Calculated properties

intermetallic TiMn3Co4 (space group Im-3m, No. 229); r2SCAN; magnetization: 1.60 T; spin polarization at EF: 78 %
CsCdVO4 (cesium cadmium vanadium oxide) (space group P2_1, No. 4); r2SCAN; formation energy per atom: -2.19 eV per atom
Mg2Ir3Sn2 (space group R-3m); r2SCAN; Ir–Sn nearest-neighbor distance: 2.62 Å; Mg–Ir nearest-neighbor distance: 2.72 Å
Cr2GaN (space group P63/mmc); r2SCAN; Cr 3d partial density of states at the Fermi level per eV per Cr atom: 0.83; Ga 4s partial density of states at the Fermi level per eV per Ga atom: 0.017; Ga 4p partial density of states at the Fermi level per eV per Ga atom: 0.12; N 2p partial density of states at the Fermi level per eV per N atom: 0.080
NaMgGaF6 (space group P-31c); r2SCAN; ΔE_hull: 4 meV per atom; cohesion energy: 4.47 eV per atom; volumetric mass density: 3.47 g cm⁻³
NiIrSb6 (nickel iridium antimonide) (space group C2/m, No. 12); r2SCAN+rVV10; ⟨q_Bader⟩(Ni): -0.24 e; ⟨q_Bader⟩(Ir): -0.89 e; ⟨q_Bader⟩(Sb): 0.19 e
B2 Ru5 Si1 Ta2 (space group P4/mbm, No. 127); r2SCAN; perceptual lightness L*: 77; color coordinate a*: 0.00; b* value: 2; CIE 1976 a,b chroma: 2
Br1 C1 N3 Pr2 (space group Cmmm, No. 65); r2SCAN (remark: 4f levels left out); ΔE_hull: 0.0 meV per atom; volumetric mass density: 5.39 g cm⁻³
strontium plutonate (SrPuO3) (space group Imma, No. 74); HSE06; calculated smallest direct gap: 3.09 eV
intermetallic La2Ag3Al (space group Cm, No. 8); r2SCAN; absorption cross section per particle volume (C_abs/V) for a small sphere immersed in water, 400 to 700 nm: 26 μm²/μm³; absorption cross section per particle volume (C_abs/V) for a small sphere immersed in water, 700 to 1350 nm: 5.4 μm²/μm³
Cd(CH4N2S)2(SCN)2·2H2O (space group P-1, No. 2); r2SCAN+SOC; r2SCAN band gap with spin-orbit coupling: 3.95 eV
ScNi6Si4 (scandium nickel silicide) (space group P-6m2, No. 187); r2SCAN; compression modulus: 192 GPa
Ti10CrSb5 (space group I422); r2SCAN; Fermi-level density of states g(EF) in the presence of SOC: 0.78 per eV per atom
EuCl2·2H2O (space group C2/c, No. 15); r2SCAN+rVV10; Eu 5d electron count per atom (filled states): 0.8; mean energy of the filled europium 5d states measured from the valence band edge: -6.34 eV; Eu 4f electron count per atom (filled states): 7.0; mean energy of the filled europium 4f states measured from the valence band edge: -0.05 eV; O 2p electron count per atom (filled states): 4.9; mean energy of the filled oxygen 2p states measured from the valence band edge: -8.53 eV
C11H14Cl2N2Sn (space group P-1); r2SCAN+rVV10; ⟨q_Bader⟩(N): -1.32 e; ⟨q_Bader⟩(H): 0.12 e; ⟨q_Bader⟩(Sn): 1.91 e; ⟨q_Bader⟩(C): 0.04 e; ⟨q_Bader⟩(Cl): -0.72 e
intermetallic Ta4Mo3 (space group C2/m, No. 12); r2SCAN; Ta 5d partial density of states at the Fermi level per eV per Ta atom: 0.54; Mo 4d partial density of states at the Fermi level per eV per Mo atom: 0.49
Cr2 Ge1 Mn1 N1 (space group I4/mcm, No. 140); r2SCAN; perceptual lightness L*: 75; color coordinate a*: 0.00; b* value: 1; CIE 1976 a,b chroma: 1
Sc2Sn5 (space group Pmmn); r2SCAN; V/N: 24.2 Å³ per atom
Co3 F11 Li4 O1 (space group P1, No. 1); HSE06; largest unsigned sphere-projected magnetic moment among cobalt sites: 3.14 μ_B; largest unsigned sphere-projected magnetic moment among oxygen sites: 0.19 μ_B; largest unsigned sphere-projected magnetic moment among fluorine sites: 0.13 μ_B
cupric selenite (CuSeO3) (space group P2_1/c, No. 14); HSE06; largest unsigned sphere-projected magnetic moment among copper sites: 0.77 μ_B; vs measured: ordered moment = 0.46 μB (monoclinic, for Cu, 1.5 K, neutron diffraction)
C16H13CuIN2P (space group P-1, No. 2); r2SCAN+rVV10; electron effective mass me* at 5° from a: 2.9 m₀; effective mass mn* for electrons 22° away from [01−1]: 13 m₀; effective mass mn* for electrons 24° away from [011]: 20 m₀
Ba3Al4O9 (barium aluminum oxide) (space group P-1, No. 2); HSE06; calculated smallest direct gap: 5.53 eV; calculated band-gap energy (incl. SOC): 5.41 eV
Ca1 I1 O6 Pd1 (space group P-31c, No. 163); r2SCAN; I–O nearest-neighbor distance: 1.89 Å; Pd–O nearest-neighbor distance: 2.09 Å; Ca–O nearest-neighbor distance: 2.38 Å
intermetallic Sr2Ni15Cu2 (space group R-3m, No. 166); r2SCAN; formation energy per atom: 0.03 eV per atom